Task: estimate the GGA-PBEsol result for Ti6Nb3FeRu2 [Cmmm] (uniaxial [100] strain of -4.5%).
Answer: volume 15.2 Å^3/atom

Task: estimate the BLYP result for zinc blende MgTe ((110) in-plane biaxial strain of -0.5%).
Answer: volume 35.9 Å^3/atom
Measurements on unstrained MgTe (P63mc) find a volume of 32.42 Å³/atom (diffraction).